Q: What does PW91 give for lanthanum niobate (LaNbO4) (P-4m2) (remark: doubtful: it includes the strain energy of another functional's geometry)?
A: The enthalpy of formation is -2.85 eV atom⁻¹.

Q: What does PBEsol give for zirconium nitride (ZrN) (P63/mmc)?
A: The cell volume per atom is 12.3 Å³/atom.
Measurements on ZrN (Fm-3m) find a volume of 11.99 Å³/atom (diffraction).

Q: What does PET-OMAD-S (machine-learned potential) give for W4RbCsO12 (F-43m)?
A: The cell volume per atom is 15.3 Å³/atom.

Task: estimate the PBE0@PBE result for CaBiS2F (P4/nmm) (on the lattice of SrBiS2F) (remark: doubtful: the k-points may have missed a band edge, or a crossing of bands).
Answer: calculated bandgap energy 1.87 eV

Q: What does PBEsol give for RuY3 (Pnma) (-2% equibiaxial strain in (001))?
A: The a is 7.084 Å, the lattice constant b is 8.888 Å, the lattice parameter c is 6.372 Å, the density is 6.088 g/cc, the mean nearest-neighbour (NN) spacing is 2.724 Å and the shortest Y–neighbor distance in the first coordination shell is 2.664 Å.
In the lab, RuY3 (Pnma) shows a = 7.325, b = 9.256, c = 6.337 Å (single crystal, single-crystal X-ray diffraction, on the paper's own axes).

Q: What does vdW-DF-cx give for 2H-tungsten disulfide?
A: The incompressibility is 63 GPa.
As measured, it has a bulk modulus of 61 GPa.

Task: estimate the PBE result for VTiSi2 (R-3m).
Answer: enthalpy of formation -0.22 eV atom⁻¹

Q: What does HSE06@PBE give for Au2SrSe4 (I41/a)?
A: The calculated minimum vertical band gap is 0.954 eV.

Task: estimate the PBEsol result for ordered Hf0.5Zr0.5O2 (P-4m2) (uniaxial strain ε = +1% along [110]).
Answer: average strain perpendicular to the loading direction -0.193 %

Task: estimate the PBE result for NbVO4 (P-421m) (opposite spins on successive (100) layers).
Answer: total magnetic moment per atom 0.00 μB per atom

Q: What does PBEsol give for ZnFe3 (Pm-3m)?
A: The density of states within about 0.2 eV of the Fermi energy is 0.929 states/eV per atom, the average v_F is 2.830 10⁵ m/s, the spin polarization near E_F is 11.83 %, the shear modulus (VRH average) is 59.14 GPa, the polycrystalline Young's modulus (Hill) is 155.5 GPa and the elastic tensor component C11 is 160.9 GPa.

Q: What does PBEsol give for wurtzite aluminum arsenide?
A: The shear modulus (VRH average) is 37.84 GPa, the polycrystalline Young's modulus (Hill) is 96.67 GPa, the elastic tensor component C11 is 128.2 GPa, the elastic tensor component C12 is 50.61 GPa and the elastic tensor component C13 is 36.73 GPa.
As measured, AlAs (F-43m) has a shear modulus of 44 GPa and a Young's modulus of 116 GPa.

Q: What does PET-OMat-S (machine-learned potential) give for ordered Cd0.2Zn0.8S (R3m) (uniaxial strain ε = +2% along [0001])?
A: The cell volume per atom is 21.5 Å³/atom.

Task: estimate the PBE+D3(BJ) result for Mo2WTaSe8 (Pmm2).
Answer: enthalpy of formation -0.67 eV atom⁻¹

Task: estimate the PBE0@PBE result for Sn3N4 (I-43d).
Answer: calculated minimum vertical band gap 1.057 eV
Experimentally, Sn3N4 (γ, spinel, Fd-3m) has a band gap of 1.6 eV (direct, approximate).

Task: estimate the PW91 result for WTa3C4 (P2/m).
Answer: density of states within about 0.4 eV of the Fermi energy 0.326 states/eV per atom

Task: estimate the MACE-MPA-0 (machine-learned potential) result for Al6N3P2As (P3m1).
Answer: enthalpy of formation -0.75 eV atom⁻¹

Q: What does PBEsol give for ordered In0.75Ga0.25Se (I-42m) (uniaxial strain ε = +0.75% along [001])?
A: The strain energy E_s is 0.294 meV per atom and the applied uniaxial stress (σ > 0 for tension) is 0.520 GPa.

Q: What does MACE-MPA-0 (machine-learned potential) give for Co3PtSi4 (Amm2)?
A: The lowest q = 0 optical phonon frequency ν_opt (minus sign if imaginary) is 92.87 cm-1.

Q: What does PET-OMat-S (machine-learned potential) give for ZrHf2SiO8 (Cm) (10 GPa)?
A: The cell volume per atom is 11.5 Å³/atom.

Q: What does PBEsol give for Zr2InC MAX phase (P63/mmc) (+1.5% biaxial strain in the (0001) plane)?
A: The cell volume per atom is 18.2 Å³/atom.

Q: What does LDA give for nickel(II) sulfide (NiS) (P63/mmc) (at the lattice parameters of NiSe)?
A: The total magnetic moment per atom is 0.00 μB per atom.

Task: estimate the r²SCAN result for CdSiNSb (P3m1) (uniaxial strain ε = +1.5% along [1-100]).
Answer: cell volume per atom 21.4 Å³/atom

Q: What does PBE+D4 give for AlTlMg2Cl8 (Cmmm)?
A: The effective mass of electrons is 0.64 m_e.

Q: What does optB88-vdW give for AlRu2Mo (Fm-3m)?
A: The enthalpy of formation is -0.30 eV atom⁻¹.

Task: estimate the r²SCAN result for Fe8Zn3SnO16 (P-4m2).
Answer: total magnetic moment per atom 0.00 μB per atom

Task: estimate the LDA result for ordered NbS1.5Se0.5 (P-3m1) (remark: doubtful: it includes the strain energy of another functional's geometry).
Answer: enthalpy of formation -1.28 eV atom⁻¹

Q: What does PBEsol give for K2TaNbO6 (P4/mmm)?
A: The a is 3.988 Å, the lattice parameter c is 7.977 Å, the density is 5.864 g/cc and the mean nearest-neighbour (NN) spacing is 2.157 Å.

Task: estimate the LDA result for fcc silver.
Answer: elastic tensor component C44 58.39 GPa
In the lab, it shows a C44 of 46.12 GPa (single crystal, 293 K, adiabatic).

Q: What does MACE-MPA-0 (machine-learned potential) give for aluminum diboride (AlB2) (P6/mmm) (-3% equibiaxial strain in (0001)) (remark: without LO-TO splitting)?
A: The maximum zone-center phonon frequency (no LO-TO splitting) is 784 cm-1.
In the lab, unstrained AlB2 (hexagonal AlB2-type, P6/mmm) shows a highest zone-centre phonon of 980 cm⁻¹ (Raman scattering).

Q: What does GFN1-xTB (tight binding) give for In3AlP4 (R3m) (+2% biaxial strain in the (0001) plane)?
A: The strain energy E_s is 7.513 meV per atom and the average in-plane normal stress (+ tensile, − compressive) is 2.340 GPa.

Q: What does r²SCAN give for NbSi2C3 (P3m1)?
A: The a is 3.166 Å, the lattice parameter c is 16.11 Å, the density is 4.396 g/cc, the mean nearest-neighbour (NN) spacing is 1.931 Å, the shortest C–neighbor distance in the first coordination shell is 1.886 Å and the d_max from C to its first coordination shell is 2.165 Å.